Simulation summary

LiZn2ScSe4 (lithium zinc scandium selenide) in I-42m, tetragonal was studied in r²SCAN, where its lowest optical phonon frequency at Γ (imaginary shown as negative) equals 70.85 1/cm, its average high-frequency dielectric constant equals 5.669, its polarization-averaged long-wavelength refractive index equals 2.381 and its Δn (ne − no) equals 0.065. VSe in P63/mmc (+2% uniaxial strain along [0001]) was studied in r²SCAN (remark: not the ground state), where its net magnetization equals 1.5 μB/atom. Within HSE06, Na3BiS4 (sodium bismuth sulfide) in I-42m, tetragonal (lattice fixed to that of Ag3BiS4) is found to have a calculated minimum direct energy gap of 2.568 eV. Within r2SCAN+D3(BJ), SrAl2S4 (strontium aluminum sulfide) in I422, tetragonal is found to have a volume per atom of 23 Å³/atom. ScI3 in R-3 (+1.5% biaxial strain in the (0001) plane) was studied in HSE06+D3, where its calculated minimum direct energy gap equals 3.473 eV, its E(ε) − E(0) equals 1.880 meV/atom and its half-trace of the in-plane stress tensor (compression negative) equals 0.523 GPa. Al2O3 in R-3 was studied in SCAN+rVV10, where its volume per atom equals 9 Å³/atom. Measurements on Al2O3 (R-3c) find a volume of 8.47 Å³/atom (diffraction). Within AM05+SOC, Nb2VSi2 in P4/mbm is found to have a mean density of states in a window of roughly ±0.2 eV centred on EF of 0.789 states/eV per atom. Within PET-OMAD-S (machine-learned potential), the In-Sn-Pb compound In2SnPb in I-4m2, tetragonal (-2% [010] uniaxial strain) (remark: doubtful: it relaxed to a cell whose proportions differ from the given one's by over 8%) is found to have an E(ε) − E(0) of 0.772 meV/atom and a uniaxial stress σ (positive in tension) of -0.485 GPa. Within GGA-PBEsol, SrN3Cl in P21/m, monoclinic is found to have a B0 of 46 GPa. Mg3RhCd2 in P4/mmm (on the lattice of Mg3RhAg2) was studied in GGA-PBEsol, where its mean nearest-neighbour (NN) spacing equals 2.747 Å and its mean Cd-site bond distance (CN = 14) equals 3.035 Å. SrAu4Sb (strontium gold antimonide) in F-43m, cubic was studied in AM05, where its volume per atom equals 21 Å³/atom. Within TM, the Fe-Ga compound FeGa in P6/mmm, hexagonal is found to have an E_form of -0.2 eV per atom.